Computed values

[HSE06] LuGaO3 in #185: theoretical minimum direct energy gap = 4.60 eV, theoretical E_g (with SOC) = 4.58 eV, ρ_calc = 8.19 g/cc, energy above the convex hull of competing phases = 14 meV/atom [observed: LuGaO3 (phase not stated): density = 8.8 g/cm³]
[r2SCAN] GeSiO4 in I-4: theoretical minimum direct energy gap = 5.62 eV
[HSE06] orthorhombic GeS in Pnma: theoretical minimum direct energy gap = 1.79 eV [observed: smallest direct gap = 1.7 eV (single crystal, 20 K, photoreflectance)]
[HSE06] Sc6MoO12 in #148: theoretical minimum direct energy gap = 3.93 eV, theoretical E_g (with SOC) = 3.79 eV
[HSE06] Pb2Ti3O8 in #12: theoretical minimum direct energy gap = 3.11 eV, theoretical E_g (with SOC) = 2.82 eV
[HSE06] Zr3SnO8 in P-43m: theoretical minimum direct energy gap = 5.83 eV
[HSE06] In5As3S3 in #8: theoretical minimum direct energy gap = 1.50 eV
[HSE06] Cs2Cd2S3 in #12: theoretical minimum direct energy gap = 2.42 eV, ρ_calc = 4.32 g/cc, energy above the convex hull of competing phases = 27 meV/atom
[r2SCAN] Na2ZnO2 in #14: theoretical minimum direct energy gap = 2.05 eV
[r²SCAN+U+rVV10] Lu3CuO6 in #2: theoretical minimum direct energy gap = 0.97 eV
[HSE06] Mg2V4O9 in #15: theoretical minimum direct energy gap = 1.11 eV
[HSE06] Na2AlF5 in Cmcm: theoretical minimum direct energy gap = 8.75 eV